DFT results

At the r2SCAN level, CaNi2Ga [P63/mmc] shows a DOS near EF (about ±0.2 eV) of 0.604 states/eV per atom.
According to PBEsol, hexagonal LuNaTe₂ [P6₃/mmc] has a c13 of 18.16 GPa, a c33 of 56.89 GPa, a c44 of 9.04 GPa, a VRH Poisson's ratio of 0.298, a vL (polycrystal) of 2.949 km/s and a vt (polycrystal) of 1.581 km/s.
At the PBEsol level, an isolated sheet of ZrNI (at the lattice parameters of UNI) shows an electron affinity (EA) of 4.44 eV.
At the LDA level, rhombohedral AgCo [R3̄m] (biaxial ε∥ = +0.8%, (0001) plane) shows a mean atomic volume of 13.3 Å^3/atom.
At the PET-OMat-S+D3(BJ) (machine-learned potential) level, LuLiSSe [C2/m] shows a formation energy of -1.82 eV per atom.
According to HSE06, tetragonal Ga₆Ni₂Co₃Rh [I4/mmm] (biaxial ε∥ = +1.5%, (110) plane) has a total magnetic moment per atom of 0.36 μB/atom.
At the r2SCAN level, orthorhombic Cu₅Mo [Cmmm] shows a DOS near EF (about ±0.2 eV) of 0.498 states/eV per atom.
At the PBEsol level, scheelite-type VScO₄ (biaxial ε∥ = +0.5%, (001) plane) shows a mean atomic volume of 10.3 Å^3/atom. When unstrained VScO4 (I41/amd) is measured, the volume is 11.72 Å³/atom (diffraction).